DFT results

Q: What does PBEsol give for orthorhombic Zr4AlIn (Pmma)?
A: The V/N is 20.8 Å³/atom.

Q: What does r²SCAN give for HfPd (P4/nmm) (+3% biaxial strain in the (110) plane)?
A: The V/N is 18.9 Å³/atom.

Q: What does EAM (force field) give for trigonal Co8NiAg (P3m1) (+3% biaxial strain in the (11-20) plane)?
A: The V/N is 12.2 Å³/atom.

Task: estimate the PBEsol result for Sc4PtNi2Ga (R-3m).
Answer: V/N 16.6 Å³/atom

Experiment gives unstrained KO (Cmce) a volume of 19.10 Å³/atom (diffraction).
Q: What does PET-MAD-S 1.6+D3(BJ) (machine-learned potential) give for orthorhombic dipotassium peroxide (KO) (Cmce) (-0.75% uniaxial strain along [100])?
A: The V/N is 18.3 Å³/atom.

Experimentally, C16H10O4S10 (P-1) at ambient pressure has a volume of 13.41 Å³/atom (110 K, diffraction).
Task: estimate the r2SCAN+D3(BJ)-ATM result for C16H10O4S10 (P-1) (at 2 GPa) (remark: doubtful: the cell isn't fully relaxed).
Answer: V/N 11.9 Å³/atom

Q: What does r²SCAN give for rhombohedral Pb2CdSn2S5 (R-3m) (+1% biaxial strain in the (0001) plane)?
A: The V/N is 24.7 Å³/atom.

Task: estimate the PBEsol result for tetragonal ZrSnS4 (P-4m2).
Answer: V/N 23.0 Å³/atom